Computed values

intermetallic MoCo4Al5 in #123 / r2SCAN meta-GGA / lattice constant a: 2.818 Å / lattice constant c: 15.10 Å / density: 6.461 g/cm³ / mean distance to the nearest neighbour: 2.467 Å / shortest distance from Mo to its first shell of neighbours: 2.766 Å / longest distance from Mo to its first shell of neighbours: 2.818 Å
intermetallic La2IrIn8 in #123, +1% uniaxial strain along [110] / r2SCAN meta-GGA / lattice constant a: 4.748 Å / lattice constant c: 12.40 Å / density: 8.249 g/cm³ / mean distance to the nearest neighbour: 3.081 Å / shortest distance from In to its first shell of neighbours: 2.788 Å / longest distance from In to its first shell of neighbours: 3.393 Å; vs measured: unstrained La2IrIn8 (P4/mmm): a = 4.706, c = 12.312 Å (293 K, diffraction)
Pt5SnSb in P4/mmm / r2SCAN meta-GGA / lattice constant a: 4.009 Å / lattice constant c: 7.682 Å / density: 16.36 g/cm³ / mean distance to the nearest neighbour: 2.736 Å
intermetallic Mg2Ag3Cd3 in #187, -1.6% uniaxial strain along [1-100] / r2SCAN meta-GGA / lattice constant a: 5.974 Å / lattice constant c: 4.809 Å / density: 7.837 g/cm³ / mean distance to the nearest neighbour: 2.955 Å / shortest distance from Mg to its first shell of neighbours: 2.952 Å / longest distance from Mg to its first shell of neighbours: 3.039 Å